TiSi$_5$N$_8$ [F$\bar{4}$3m, cubic] by PET-OMAD-S (machine-learned potential) → volume per atom 8.8 Å³ per atom
K$_4$Cl$_3$Br [Pmmm, orthorhombic] by LDA → crystallographic density D$_x$ 2.824 g/cm³, average nearest-neighbor distance 3.155 angstrom, cell length a 3.696 angstrom, unit-cell parameter b 5.236 angstrom, lattice parameter c 10.41 angstrom, average K-site bond length (first coordination sphere) 3.334 angstrom
rock-salt SrS [Fm-3m], +3% uniaxial strain along [001] by r2SCAN (remark: doubtful) → electron effective mass m* 0.43 mₑ
Ge$_5$Si$_3$ [P3m1, trigonal], -0.8% uniaxial strain along [11-20] by PBEsol → volume per atom 21.7 Å³ per atom
cubic PbTiO$_3$ [Pm$\bar{3}$m, cubic] by PET-OMAD-S+D3(BJ) (machine-learned potential) (remark: without LO-TO splitting) → highest phonon wavenumber at q = 0 (without LO–TO splitting) 488 cm-1 [measured: PbTiO3 (tetragonal perovskite, P4mm): highest zone-centre phonon = 626.8 cm⁻¹ (ceramic, 300 K, unpolarised Raman)]
Cu3In2AlO6 [C2/m], +2% biaxial strain in the (001) plane by PBEsol → calculated direct band gap 1.126 eV
BaSr$_2$Zr$_3$O$_9$ [P4/mmm, tetragonal] by r2SCAN → electron effective mass m* 0.52 mₑ
PbBi [C2/m] by PBE → shortest Pb nearest-neighbor distance 3.157 angstrom